[HSE06+D3] C30H18 in P21/c, at p = 6 GPa: volume = 8 Å³/atom; vs observed: C30H18 (P21/c) at ambient pressure: volume = 9.30 Å³/atom (100 K, diffraction)
[r2SCAN meta-GGA] Zr7C3N4 in R-3m: volume = 13 Å³/atom
[r2SCAN+D3(BJ)] C6H4ClNO in P21: volume = 12 Å³/atom
[HSE06 hybrid DFT] Cd3ZnSSe3 in P3m1, -0.75% uniaxial strain along [1-100]: volume = 27 Å³/atom
[DFT (PBEsol)] Nb4VC4 in I4/m: volume = 12 Å³/atom
[r2SCAN meta-GGA] TaP in I41md: volume = 16 Å³/atom
[vdW-DF] MoSn2S6 in P-31m: volume = 24 Å³/atom
[DFT (PBEsol)] NbTaV2C4 in C2/m: volume = 10 Å³/atom